First-principles data

PET-MAD, Reuss's bound at 300 K, on a structure that the potential relaxed and DFT didn't predicts that tetragonal trinickel phosphide has a bulk modulus of 184 GPa. Experiment gives Ni3P (I-4) a bulk modulus of 195 GPa (schreibersite, 298 K, isothermal, third-order Birch-Murnaghan fit, powder and single-crystal data, synchrotron XRD compression).

vdW-DF2 gives chromium aluminium carbide MAX phase (P6₃/mmc, no. 194) a bulk modulus of 151 GPa. When it is measured, the bulk modulus is 138 GPa (polycrystal, ultrasonic speeds of sound).

PBE0, Reuss's bound, as under hydrostatic pressure gives tetragonal CsPb₂Br₅ (I4/mcm, no. 140) a bulk modulus of 10 GPa. As measured, it has a bulk modulus of 11.5 GPa (tetragonal layered, high-pressure diffraction).

PBE+D3 predicts that BGO (bismuth orthogermanate) has a bulk modulus of 56 GPa.

GGA-PBEsol predicts that α-iron sesquioxide (R3̄c, no. 167) has a bulk modulus of 174 GPa. Experiment gives it a bulk modulus of 206.6 GPa (adiabatic).

BEEF-vdW, Reuss's bound, as under hydrostatic pressure predicts that aragonite-type strontium carbonate has a bulk modulus of 51 GPa. When it is measured, the bulk modulus is 64 GPa (Brillouin scattering).

HSE06, Reuss's bound, as under hydrostatic pressure predicts that orthorhombic BaZnF₄ (barium zinc fluoride) (Cmc2₁, no. 36) has a bulk modulus of 57 GPa.

optB86b-vdW predicts that cubic perovskite potassium trifluoromanganate (Pm3̄m, no. 221) has a bulk modulus of 65 GPa. In experiments on it, the bulk modulus is 64.89 GPa (cubic perovskite, 298 K, adiabatic, from single-crystal elastic constants, ultrasonic pulse).

rVV10 predicts that wurtzite beryllium monoxide (P6₃mc, no. 186) has a bulk modulus of 210 GPa. As measured, it has a bulk modulus of 240 GPa.

r²SCAN+rVV10 predicts that Ta4AlC3 (P63/mmc) has a bulk modulus of 252 GPa. In the lab, it shows a bulk modulus of 261 GPa (powder, anvil cell compression).

vdW-DF-cx gives Zr2InC MAX phase (P63/mmc) a bulk modulus of 127 GPa. Measurements on Zr2InC (P63/mmc) find a bulk modulus of 127 GPa (MAX phase).

GGA-PBE predicts that bcc elemental sodium has a bulk modulus of 8 GPa. In the lab, it shows a bulk modulus of 6.8 GPa (isothermal).

r²SCAN+rVV10 predicts that BaMn2P2 (I4/mmm) has a bulk modulus of 57 GPa.

LAK gives H-phase Ti₂CS a bulk modulus of 183 GPa. Experiment gives it a bulk modulus of 191 GPa (MAX phase).

PET-OMat, Reuss's bound at 300 K, on a structure that the potential relaxed and DFT didn't predicts that cubic yttrium(III) oxide has a bulk modulus of 132 GPa. Experiment gives Y2O3 (Ia-3) a bulk modulus of 147 GPa (C-type cubic bixbyite, powder, high-pressure XRD).

GGA-PBEsol gives chalcopyrite zinc germanium diphosphide (I4̄2d, no. 122) a bulk modulus of 83 GPa. In the lab, it shows a bulk modulus of 79 GPa (energy-dispersive x-ray diffraction in a diamond anvil cell).

HSEsol predicts that sellaite (magnesium difluoride) has a bulk modulus of 106 GPa. As measured, MgF2 (P42/mnm) has a bulk modulus of 99.6 GPa (rutile, isothermal, ultrasonic).

revPBE+D3 predicts that cubic ZrB₁₂ (zirconium dodecaboride) (Fm3̄m, no. 225) has a bulk modulus of 245 GPa. Experimentally, it has a bulk modulus of 234 GPa (from elastic constants measured at low temperature).

MS2 gives NaCl-type ytterbium(II) selenide a bulk modulus of 58 GPa. In experiments on it, the bulk modulus is 61 GPa (298 K).

rev-vdW-DF2 predicts that calcite CaCO3 (R-3c) has a bulk modulus of 80 GPa. In experiments on it, the bulk modulus is 70.2 GPa (calcite, isotropic average, wave velocity).

optB88-vdW, Reuss's bound, as under hydrostatic pressure predicts that hexagonal Cs₂W₃O₉(TeO₃) (P6₃, no. 173) has a bulk modulus of 50 GPa.

GGA-PBE gives orthorhombic samarium monoaluminate a bulk modulus of 179 GPa. When it is measured, the bulk modulus is 198 GPa (perovskite, isotropic aggregate).

GGA-PBE gives LiCrGe₂O₆ pyroxene a bulk modulus of 96 GPa.

AM05 gives B2 iron monoaluminide a bulk modulus of 191 GPa. Experimentally, FeAl (Pm-3m) has a bulk modulus of 138 GPa (298 K, isothermal).